Simulation summary

formula	symmetry	case	method	remark	result	observed
LiBC3	No. 25	-	r2SCAN+rVV10	-	density 2.04 g/cc; E_hull (compound itself excluded from the hull) 256 meV atom⁻¹; cohesive energy 6.22 eV atom⁻¹; D(E_F) 0.21 per eV per atom	-
KHf2N3	No. 164	-	HSE06 hybrid DFT	-	calculated electronic band gap 2.76 eV	-
Hf5Ge3Si	No. 193	O interstitial (O_i)	BEEF-vdW	-	E_bind (single O interstitial) 1.89 eV; ΔV_rel(O_i) 12.9 Å³; change in total magnetization of the cell upon insertion of one O atom 0.00 μ_B	-
2H-SrCoO3	-	-	r2SCAN+U	-	density 5.43 g/cc	SrCoO3 (perovskite, Pm-3m): density = 5.605 g/cm³ (from unit-cell volume)
Ba2CdAs2	No. 72	-	r2SCAN meta-GGA	-	total magnetic moment per atom 0.00 μB/atom	-
LiSiBO4	I-4	-	r2SCAN meta-GGA	-	total magnetic moment per atom 0.00 μB/atom	-
Sr2MnFeO6	Fm-3m	neutral O vacancy	r2SCAN+U	-	vacancy-induced change in total magnetic moment -0.35 μ_B	-
ZrVGe	I4/mmm	-	r2SCAN+rVV10	-	formation energy per atom -0.77 eV atom⁻¹	-
ThCr2Si2-type BaPd2As2	-	NM calculation	r2SCAN meta-GGA	-	density 7.80 g/cc; cohesive energy 4.02 eV atom⁻¹; D(E_F) 0.425 per eV per atom	-
Si: the Si(001) surface with 1 C and 2 O added, structure 5297d3	-	-	our DFT code (PBEsol)	-	energy relative to the starting structure -1.55 eV	-
CuS	No. 216	-	r2SCAN meta-GGA	-	V/N 17.2 Å^3/atom	CuS (P63/mmc): volume = 17.04 Å³/atom (diffraction)
MoNiB	No. 62	-	r2SCAN meta-GGA	-	V/N 10.2 Å^3/atom	-
LaSI	No. 129	-	DD-r2SCANH with spin-orbit coupling	-	minimum direct energy gap less the fundamental gap with the dielectric-dependent hybrid DD-r²SCANH 0.00 eV	-
TaAsSeS	No. 166	-	r2SCAN meta-GGA	the magnetic order is undecided	largest site-resolved magnetic moment 0.34 μ_B; μ_0M_s 0.09 T; abs(P(E_F)) 55 %; magnetic energy difference ΔE = E_other − E_FM (lowest-energy other order) 0.0 meV per magnetic atom	-
Be9Te6Se2Br2	No. 16	-	HSE06 hybrid DFT	-	calculated electronic band gap 2.44 eV	-
ScGeO2N	No. 12	-	HSE06 hybrid DFT	-	formation energy per atom -2.02 eV atom⁻¹	-
Tl3SbTeS2	P212121	(100) surface	r2SCAN+rVV10	-	semilocal IP 4.58 eV; semi-local DFT electron affinity (EA) 3.43 eV	-
La2C2Te	C2/m	-	r2SCAN+rVV10	-	total magnetic moment per atom 0.00 μB/atom	-
ScSbTe	No. 63	-	DFT (PBE)	-	total magnetic moment per atom 0.00 μB/atom	-
Y3InZrN4	P4/nmm	-	r2SCAN meta-GGA	-	V/N 15.7 Å^3/atom	-
K2PdP2	No. 63	-	r2SCAN+rVV10	-	density 3.19 g/cc; E_hull (compound itself excluded from the hull) -64 meV atom⁻¹; cohesive energy 3.30 eV atom⁻¹	density = 3.142 g/cm³ (K2PdAs2 type, X-ray)
dimerized surface of HO–Si–Si–H units strained by +1%	-	-	VASP (PBE, half hole)	-	Si 2p binding energy shift of the left atom 0.92 eV	-
500 °C-grown AlSb + 50% GaSb alloy (anion share 0.55, Zn dopant at 10^17.6 atoms/cm³)	-	-	our DFT code (r2SCAN)	an upper limit	log10 of the compensating charge concentration in cm⁻³ 12	-
ThNCl	No. 129	-	r2SCAN+rVV10	-	total magnetic moment per atom 0.00 μB/atom	-
Au3O	P63/m	-	r2SCAN meta-GGA	-	V/N 15.9 Å^3/atom	-
LaCuSn	No. 194	-	r2SCAN meta-GGA	-	V/N 25.2 Å^3/atom	-
GaSb doped to 10^18.5 cm⁻³ with magnesium and grown at 700 °C with the anion chemical potential a fraction 1 of the way from the anion-poor to the anion-rich limit	-	-	VASP (PBEsol)	in holes, at the solubility limit	doping limit in cm⁻³ (log10) 20.12	-
fluorite-type CoSi2	-	-	r2SCAN meta-GGA	-	formation energy per atom -0.40 eV atom⁻¹	formation enthalpy = -99 kJ/mol (298 K)
Na3La2Th	P-3m1	-	BEEF-vdW	-	formation energy per atom 0.04 eV atom⁻¹	-
Ge: the Ge(001) surface with 3 P and 3 H added, structure 1bff27	-	-	r2SCAN meta-GGA	-	energy relative to the starting structure 0.16 eV	-
CdTaF7	No. 74	-	r2SCAN meta-GGA	-	hole self-trapping energy 1.45 eV; ε_STH − ε_VBM 3.76 eV	-
Ca2AsI	No. 166	-	r2SCAN+rVV10	-	formation energy per atom -1.65 eV atom⁻¹	-